First-principles data

Compound & Symmetry & System & Functional & Volume per atom [Å³ per atom] & experimental value \\
\hline
YCd & Pm-3m & - & DFT-LDA & 24.1 & volume 25.72 Å³/atom (diffraction) \\
KTaO3 & Pm-3m & -2.4% biaxial strain in the (001) plane & r2SCAN meta-GGA & 12.3 & unstrained KTaO3 (Pm-3m): volume 12.69 Å³/atom (298 K, diffraction) \\
zinc-blende CdTe & - & biaxial ε∥ = -1.5%, (110) plane & PET-OMAD-S (machine-learned potential) & 33.7 & unstrained CdTe (F-43m): volume 34.01 Å³/atom (diffraction) \\
TiVC2 & P4/mmm, no. 123 & - & DFT-LDA & 9.1 & - \\
3C-SiC & - & -0.8% strain applied along the [110] axis & MACE-MPA-0 (machine-learned potential) & 10.5 & unstrained SiC (F-43m): volume 10.35 Å³/atom (diffraction) \\
rock-salt CaO & Fm-3m & at 8 GPa & r2SCAN meta-GGA & 13.1 & CaO (Fm-3m) at ambient pressure: volume 13.92 Å³/atom (298 K, diffraction) \\
zinc-blende GaP & F-43m & at 0.5 GPa & MACE-MPA-0 (machine-learned potential) & 20.8 & GaP (F-43m) at ambient pressure: volume 20.24 Å³/atom (diffraction) \\
body-centered cubic Na & - & biaxial ε∥ = -1%, (110) plane & vdW-DF2 & 35.2 & unstrained Na (Im-3m): volume 39.49 Å³/atom (293 K, diffraction) \\
SrHg & Pm-3m, no. 221 & - & PET-OMAD-S (machine-learned potential) & 30.0 & volume 30.16 Å³/atom (diffraction) \\
zinc-blende CdS & F-43m & -2.4% biaxial strain in the (001) plane & revTPSS & 25.4 & unstrained CdS (F-43m): volume 24.81 Å³/atom (diffraction) \\
B2 TiRu & Pm-3m & - & DFT (PBE) & 14.6 & volume 14.42 Å³/atom (diffraction) \\
FeAg & P4/mmm, no. 123 & - & DFT (PBEsol) & 14.2 & - \\
zinc-blende BP & F-43m, no. 216 & +1.5% strain applied along the [111] axis & DFT (PBEsol) & 11.7 & unstrained BP (F-43m): volume 11.77 Å³/atom (diffraction) \\
C1b MgAgAs & - & - & PET-OMAD-S (machine-learned potential) & 19.8 & volume 20.25 Å³/atom (diffraction) \\
wurtzite MgO & P63mc & - & rigid-ion Morse (force field) & 12.1 & MgO (Fm-3m): volume 9.33 Å³/atom (298 K, diffraction) \\
NiRu2Al3 & P-3m1 & - & DFT-LDA & 12.4 & - \\
Mo3Ag & Pm-3m, no. 221 & - & PBE+SOC & 15.9 & - \\
Ti3AlGe & Pm-3m, no. 221 & - & PET-OMAD-S (machine-learned potential) & 19.9 & - \\
vacancy-ordered double perovskite Rb2SnCl6 & - & - & PET-OMAD-S (machine-learned potential) & 28.6 & volume 28.94 Å³/atom (diffraction) \\
hcp La & P63/mmc & -0.75% biaxial strain in the (10-10) plane & DFT (PBEsol) & 34.1 & unstrained La (Fm-3m): volume 37.30 Å³/atom (diffraction) \\
L21 ZrCu2Al & - & - & MACE-MPA-0 (machine-learned potential) & 15.2 & - \\
anatase TiO2 & - & under 5 GPa pressure & GFN1-xTB (tight binding) & 9.8 & TiO2 (I41/amd) at ambient pressure: volume 11.36 Å³/atom (diffraction) \\
baddeleyite (ZrO2) & - & under 12 GPa pressure & DFT (PBE) & 11.0 & ZrO2 (P21/c) at ambient pressure: volume 11.88 Å³/atom (diffraction) \\
Zr2TaC3 & P-3m1, no. 164 & - & DFT (PBEsol) & 12.1 & - \\